Simulation summary

r2SCAN meta-GGA predicts that the zirconium indium silicide Zr₅InSi₃ (#193) has a V/N of 19.2 Å³/atom.

r²SCAN+rVV10 gives the calcium magnesium scandium telluride Ca₃MgSc₃Te₈ (#166) a V/N of 29.6 Å³/atom.

r2SCAN meta-GGA gives TiSbS2 (C2/c) a V/N of 21.1 Å³/atom.

r2SCAN meta-GGA predicts that the Zr-Co-Ga compound Zr₃Co₂Ga₄ (#174) has a V/N of 16.1 Å³/atom.

r2SCAN meta-GGA predicts that AcCoPH (#129) has a V/N of 16.6 Å³/atom.

r2SCAN meta-GGA predicts that the palladium platinum boride Pd₂Pt₆B (#225) has a V/N of 14.6 Å³/atom.

r2SCAN meta-GGA gives Rb4Cd2PbSn (Amm2) a V/N of 42.5 Å³/atom.

r²SCAN+rVV10 predicts that RbFeZrSe3 (P21/m) has a V/N of 26.0 Å³/atom.

r2SCAN meta-GGA gives MgIrGe (P4/nmm) a V/N of 17.1 Å³/atom.

r2SCAN meta-GGA predicts that the nickel zinc antimonide Ni₃Zn₂Sb (#164) has a V/N of 12.9 Å³/atom.

r2SCAN meta-GGA gives the lanthanum tin nitride La₆Sn₂N (#225) a V/N of 29.8 Å³/atom.

r²SCAN+rVV10 gives the platinum chromium telluride PtCr₂Te₆ (#162) a V/N of 26.1 Å³/atom.

r2SCAN meta-GGA predicts that the lutetium thorium sulfide Lu₂ThS₃ (#164) has a V/N of 20.7 Å³/atom.

r2SCAN meta-GGA gives La2Ag6Zn (P-3m1) a V/N of 21.7 Å³/atom.

r²SCAN+rVV10 predicts that PbTiOF4 (Pbcm) has a V/N of 13.1 Å³/atom.

r2SCAN meta-GGA gives the calcium manganese niobium nitride CaMnNb₂N₄ (#63) a V/N of 11.5 Å³/atom.

r2SCAN meta-GGA predicts that SrPd5Ge2 (Immm) has a V/N of 17.9 Å³/atom.

r²SCAN+rVV10 predicts that the potassium terbium sulfide KTbS₂ (#166) has a V/N of 25.6 Å³/atom. As measured, KTbS2 (R-3m) has a volume of 25.94 Å³/atom (295 K, diffraction).

r²SCAN+U predicts that Cs₂PuO₂F₄ (#12) has a V/N of 20.2 Å³/atom.

r²SCAN+rVV10 gives the rubidium barium vanadium selenide RbBaVSe₄ (#11) a V/N of 31.2 Å³/atom.

r2SCAN meta-GGA predicts that the nickel aluminum arsenide Ni₅AlAs (#123) has a V/N of 11.8 Å³/atom.

r2SCAN meta-GGA gives the barium indium germanide Ba₂In₃Ge (#25) a V/N of 33.9 Å³/atom.

r²SCAN+rVV10 predicts that Sn₅Sb₄Te (#71) has a V/N of 28.9 Å³/atom.

r²SCAN+U gives the calcium scandium plutonium oxide Ca₂ScPuO₆ (#14) a V/N of 13.2 Å³/atom.